Computed values

| formula | symmetry | case | method | result | observed |
|---|---|---|---|---|---|
| Ni₃Fe | P4/nmm | - | HSE06 hybrid DFT | density of states within about 0.2 eV of the Fermi energy 0.515 states/eV per atom; spin polarization near the Fermi level -60.68 %; maximum local spin moment 3.083 μ_B | Ni3Fe (Pm-3m): ordered moment = 2.75 μB (for Fe, neutron diffraction) |
| palladium(II) selenide (PdSe) | P4₂/mmc | - | DFT-LDA | density of states within about 0.2 eV of the Fermi energy 0.381 states/eV per atom; ⟨v_F⟩ 2.398 10⁵ m/s | - |
| Pt2AuAg3 | P-3m1 | (0001) surface, 7.1 Å film | r2SCAN+D3(BJ) | density of states within about 0.2 eV of the Fermi energy 0.398 states/eV per atom | - |
| HfZr₃Au₂(110) surface | P4mm | 9.2 Å thick layer | r2SCAN+rVV10+SOC | density of states within about 0.2 eV of the Fermi energy 1.288 states/eV per atom | - |